Formula; Symmetry; System; Functional; Remark; Result; experiment
In2Al4P3As3; #8; -; GGA-PBEsol; -; volume per atom 23.2 Å³ per atom; -
beta′-AgZn; Pm-3m; -2.25% biaxial strain in the (001) plane; WC; doubtful; E_strained − E_unstrained 2.414 meV per atom; -
TiTaNb2Ru4; #38; under 6 GPa; MS2; -; mean density of states in a window of roughly ±0.2 eV centred on EF 0.902 states/eV per atom; -
SiHfCN; #123; -; MACE-MPA-0 (machine-learned potential); -; volume per atom 11.0 Å³ per atom; -
LaYTe6; Amm2; +1% biaxial strain in the (001) plane; GGA-PBEsol; doubtful; mean density of states in a window of roughly ±0.2 eV centred on EF 0.281 states/eV per atom; -
SnGe3SSe2Te; Pmm2; -; PET-OMat-S (machine-learned potential); -; volume per atom 25.5 Å³ per atom; -
Ti2W3Cu; #5; -; LDA; -; volume per atom 14.9 Å³ per atom; -
Mn3ZnTe4; #215; in the ZnCd3Te4 lattice; r²SCAN; -; "average nearest-neighbour interatomic distance 2.763 Å; mean Mn-site bond distance (CN = 4) 2.813 Å"; -
ZrTiN2O; Cc; -; GGA-PBE; -; "shortest O nearest-neighbour distance 2.005 Å; longest O–neighbour distance in the first coordination sphere 2.229 Å"; -
Pb2HfRuO6; #225; +2.25% uniaxial deformation along [110]; MACE-MPA-0 (machine-learned potential); -; volume per atom 13.7 Å³ per atom; -
InAlSe3; #8; -; PBE+D3(BJ); without LO-TO splitting; highest phonon wavenumber at q = 0 (without LO–TO splitting) 362 1/cm; -
Th2FeN3; #71; -; LDA; -; ΔHf -1.63 eV per atom; -
cristobalite-type GeO2; #92; biaxial ε∥ = +0.8%, (110) plane; PBE+D3(BJ); -; volume per atom 14.5 Å³ per atom; unstrained GeO2 (P42/mnm): volume 9.22 Å³/atom (diffraction)
TaSi2; #139; in the WSi2 lattice; SCAN; -; mean density of states in a window of roughly ±0.2 eV centred on EF 0.261 states/eV per atom; -
W2SeTe3; P3m1; -; HSE; -; calculated bandgap 1.04 eV; -
WZ InAs; -; -; PET-OMAD-S (machine-learned potential); without LO-TO splitting; highest phonon wavenumber at q = 0 (without LO–TO splitting) 209 1/cm; InAs (P63mc): highest zone-centre phonon 217.2 cm⁻¹ (nanostructure, 78 K, Raman scattering)